Calculated properties

[DFT-r2SCAN] AlSiP (space group P3m1): lowest zone-centre optic mode frequency (negative when imaginary) = 100.7 cm⁻¹, lattice thermal conductivity (κxx + κyy + κzz)/3 at 300 K = 93.42 W/(m K), κph(300 K) perpendicular to the c axis = 97.04 W/(m K), lattice thermal conductivity κL along c at 300 K = 86.16 W/(m K), isotopically pure lattice thermal conductivity κ_pure at 300 K, averaged over x, y and z = 94.99 W/(m K)
[DFT-PBEsol] CaPdN (space group P4/mmm): E_form = -0.6 eV/atom
[DFT-PBEsol] AsBiGaIn (space group P3m1, No. 156): E_form = -0.1 eV/atom
[EAM (force field)] TaNi4 (space group I4/m) (remark: without LO-TO splitting): highest Γ-point phonon frequency = 286 cm⁻¹
[mBEEF] Ru3Pt2Ni (space group P4/mmm), +0.75% biaxial strain in the (100) plane: mean density of states in a window of roughly ±0.2 eV centred on EF = 1.119 states/eV per atom, strain energy = 2.654 meV per atom, mean in-plane stress σ∥ (positive = tensile) = 3.859 GPa
[vdW-DF2] AsTa (space group I41md, No. 109): atomic volume = 19 Å3/atom
[DFT-r2SCAN] CuKNa4O2Se (space group P4/mmm, No. 123), -1.5% uniaxial strain along [001]: atomic volume = 21 Å3/atom
[PET-MAD-S 1.6 (machine-learned potential)] C3VZr2 (space group Immm, No. 71): atomic volume = 12 Å3/atom
[TPSS] As4Au2Ba3Hg2 (space group P-3m1, No. 164) (remark: doubtful: it includes the strain energy of another functional's geometry): E_form = -0.7 eV/atom
[DFT-HSE06] FNSr2 (space group Fd-3m, No. 227): computed band gap = 2.5 eV
[MACE-MPA-0 (machine-learned potential)] Au2Pd3Sn (space group P2/m, No. 10): atomic volume = 17 Å3/atom
[PET-OMat-S (machine-learned potential)] Ag5Au (space group P-62m, No. 189): atomic volume = 18 Å3/atom
[MACE-MPA-0 (machine-learned potential)] CaCu4Tl (space group F-43m, No. 216): atomic volume = 16 Å3/atom
[DFT-PBEsol] Al3Hf2Zn (space group R-3m, No. 166): computed band gap = 0.0 eV
[DFT-r2SCAN] Ba2AgCu (space group P4/mmm): out-of-plane (c-axis) ρλ product = 14.96 10⁻¹⁶ Ω m²
[M06-SX] Cd3Zn2Se2Te3 (space group R3m): computed band gap = 1.2 eV
[BEEF-vdW] Al6AsP2Sb3 (space group C2/m, No. 12): atomic volume = 20 Å3/atom
[TPSS] KO2PdRb (space group C2/m, No. 12) (remark: doubtful: it includes the strain energy of another functional's geometry): E_form = -1.0 eV/atom
[DFT-PBEsol] H4Mg2Pd (space group I4/mmm, No. 139): atomic volume = 9 Å3/atom
[PET-OMAD-S (machine-learned potential)] Al5Cu (space group Pmmm, No. 47): atomic volume = 15 Å3/atom
[DFT-HSE06] Hf4O (space group Pm-3m, No. 221): bulk modulus K = 145 GPa
[DFT-r2SCAN] GaNi8 (space group I4/mmm, No. 139): lowest zone-centre optic mode frequency (negative when imaginary) = 163.4 cm⁻¹
[DFT-PBEsol] SnHg2ZnS4 (space group I-42m): atomic volume = 25 Å3/atom
[DFT-PBEsol] NaSSeY (space group R3m, No. 160): lowest zone-centre optic mode frequency (negative when imaginary) = 123.5 cm⁻¹, direction-averaged optical dielectric constant = 5.840, lattice thermal conductivity (κxx + κyy + κzz)/3 at 300 K = 3.596 W/(m K), κph(300 K) perpendicular to the c axis = 4.673 W/(m K), lattice thermal conductivity κL along c at 300 K = 1.442 W/(m K), isotopically pure lattice thermal conductivity κ_pure at 300 K, averaged over x, y and z = 3.646 W/(m K)
[DFT-r2SCAN] CsFH (space group C2/m, No. 12), +1.5% uniaxial strain along [100], other dimensions held (remark: doubtful): strain energy = 0.663 meV per atom, axial stress under uniaxial loading (tensile positive) = 0.583 GPa
[rVV10] ordered Cd0.2Hg0.4Zn0.4Se (space group I-4m2, No. 119): atomic volume = 28 Å3/atom
[DFT-HSE06] wurtz-stannite CdCu2Se4Si, +6.75% shear strain between [100] and [001]: lowest zone-centre optic mode frequency (negative when imaginary) = 43.13 cm⁻¹
[DFT-HSE06] Mg3CdSe4 (space group R-3m), on the lattice of Mg3ZnSe4: computed band gap = 2.0 eV
[DFT-r2SCAN] ordered Ba1.5Sr0.5SnS4 (space group C2, No. 5) (remark: without LO-TO splitting): highest Γ-point phonon frequency = 355 cm⁻¹
[vdW-DF2] Mg2GeO4 (space group Fd-3m), -3% uniaxial strain along [001]: atomic volume = 11 Å3/atom; vs experimental value: unstrained Mg2GeO4 (Fd-3m): volume = 10.01 Å³/atom (diffraction)
[SevenNet-l3i5 (machine-learned potential)] MgZnGeO4 (space group Imma): E_form = -1.9 eV/atom
[DFT-r2SCAN] AgAlTe2 (space group I-42d): atomic volume = 31 Å3/atom; vs experimental value: volume = 29.31 Å³/atom (diffraction)